Simulation summary

WReS<sub>3</sub>Se, two-dimensional structure, uniaxial ΔL/L<sub>0</sub> = +3% along the in-plane direction orthogonal to a shortest lattice vector by MACE-MPA-0 (machine-learned potential) -> energy relative to the unstrained structure 8.667 meV atom⁻¹, uniaxial stress as force per unit width (positive for tension) 3.117 N/m
CaHBO3 (P21/c), -1% biaxial strain in the (001) plane by DFT (PBE) -> a-axis lattice constant 3.559 Å, lattice constant b 9.502 Å, c-axis length 8.302 Å, volumetric mass density 2.544 g/cc, mean distance to the closest neighbouring atom 1.415 Å, smallest first-neighbour distance of calcium 2.330 Å; vs experiment: CaHBO3 (P21/c): a = 3.567 Å (X-ray diffraction, on the paper's own axes)
SnGe<sub>2</sub>N<sub>4</sub> (Imma, #74), -0.75% (001) biaxial strain by DFT (PBE) -> longest Sn–X distance (X = first-shell neighbor) 2.166 Å, strain along the (001) plane normal 0.616 %
NaLiAs2F12 (R-3m), at 6 GPa by PET-MAD-S 1.6 (machine-learned potential) -> average volume per atom 12.8 Å3/atom
lithium calcium aluminum phosphide (LiCaAlP<sub>2</sub>) (Pmmm, #47), under biaxial strain of -2.25% in the (001) plane, other dimensions fixed by DFT (PBE) (remark: doubtful) -> energy relative to the unstrained structure 7.519 meV atom⁻¹
GaAlNAs (P-6m2) by revTPSS -> average volume per atom 16.6 Å3/atom
SnCN<sub>2</sub> (Ima2, #46) by DFT (PBE) (remark: doubtful: it includes the strain energy of another functional's geometry) -> formation energy from the elements 0.86 eV per atom
ZrTiGe2Si2 (F222), +0.75% biaxial strain in the (001) plane by DFT (PBE) -> average volume per atom 16.6 Å3/atom
MgCdZn2O4 (P3m1), +1.5% biaxial strain in the (0001) plane by PBE0@PBE -> calculated lowest direct bandgap 2.138 eV
SnGeSSe (R3m) by DFT-LDA -> G<sub>H</sub> 31.64 GPa, Young's modulus (Voigt–Reuss–Hill average) 78.81 GPa, second-order elastic constant C<sub>11</sub> 112.5 GPa, second-order elastic constant C<sub>12</sub> 27.13 GPa, second-order elastic constant C<sub>13</sub> 35.65 GPa, second-order elastic constant C<sub>33</sub> 59.53 GPa
Al<sub>2</sub>GeSiO<sub>7</sub> (Cm, #8), under biaxial strain of -2.25% in the (001) plane, other dimensions fixed by DFT (PBEsol) -> energy relative to the unstrained structure 13.94 meV atom⁻¹, average in-plane stress (σ<sub>xx</sub> + σ<sub>yy</sub>)/2 (tensile > 0) -9.454 GPa
AgAlB<sub>4</sub>C<sub>4</sub> (P2/m, #10) by DFT (PBE) -> smallest first-neighbour distance of carbon 1.545 Å, longest C–X distance (X = first-shell neighbor) 1.641 Å